DFT results

formula	space group	case	expt.	theory	remark	highest-frequency Γ mode without LO–TO splitting [cm^-1]
Y2ScInN4	Cm	+1% biaxial strain in the (001) plane	-	r2SCAN	without LO-TO splitting	597
InGaAl2O6	R3, #146	-	-	SevenNet-l3i5 (machine-learned potential)	without LO-TO splitting	677
PbGe3	Cmcm, #63	-	-	PET-OMat-S (machine-learned potential)	without LO-TO splitting	240
rock salt potassium fluoride	-	ε_[001] = +1%, uniaxial	unstrained KF (Fm-3m): highest zone-centre phonon = 185.8 cm⁻¹	PBEsol	without LO-TO splitting	186
MgCdTe2	P3m1, #156	-	-	PET-MAD-S 1.6 (machine-learned potential)	without LO-TO splitting	255
CdSnS2	R3m, #160	ε_[1-100] = +1.5%, uniaxial	-	PBE+D3(BJ)	without LO-TO splitting	300
Mn2CoGaN	P4/mmm, #123	-	-	PET-OMat-S (machine-learned potential)	without LO-TO splitting	609
Al2PAs	R3m, #160	-	-	LDA	without LO-TO splitting	423
Hg2STe	R3m	-	-	Stillinger-Weber (force field)	without LO-TO splitting	329
Si5C7	Cm	-	-	SevenNet-l3i5 (machine-learned potential)	without LO-TO splitting	1334
1T-platinum diselenide	-	-3% uniaxial deformation along [1-100], cell otherwise fixed	-	PBE+D3(BJ)	without LO-TO splitting	226
vanadium disulfide	P-3m1, #164	-	highest zone-centre phonon = 390 cm⁻¹ (powder, 5 K, far-infrared absorption in a CsI pellet)	PBE+D3(BJ)	without LO-TO splitting	451
Ge3Si	C2/m, #12	ε_[001] = +3%, uniaxial	-	PBE	without LO-TO splitting	435
MgCuO2	P-6m2	-	-	PBE	without LO-TO splitting	522
CuPt-ordered InGaSb2	-	-	-	WC	without LO-TO splitting	209
GeSi2	P-3m1, #164	(0001)-plane biaxial strain: +2%, cell clamped out of plane	-	Tersoff (force field)	without LO-TO splitting	500
InGaAl2Sb4	Pmm2, #25	-	-	PET-OMAD-S (machine-learned potential)	without LO-TO splitting	311
PdSb2	C2/c	-	-	PET-OMat-S (machine-learned potential)	without LO-TO splitting	205
Hg2ZnCd3SSe5	P3m1	-	-	PET-OMAD-S (machine-learned potential)	without LO-TO splitting	278
MoWO5	I4mm	-	-	PET-OMAD-S (machine-learned potential)	without LO-TO splitting	934
Li3BiO4	Pmn21	-	-	PET-OMAD-S (machine-learned potential)	without LO-TO splitting	633
Au2BiAlO4	P-3m1, #164	-	-	MACE-MPA-0 (machine-learned potential)	without LO-TO splitting	627
tin diselenide	-	nanosheet	-	PET-OMat-S (machine-learned potential)	without LO-TO splitting	251
elpasolite dipotassium sodium hexafluoroaluminate	-	(111)-plane biaxial strain: +2%, cell clamped out of plane	unstrained K2NaAlF6 (Fm-3m): highest zone-centre phonon = 590 cm⁻¹ (infrared band)	PBEsol	without LO-TO splitting	556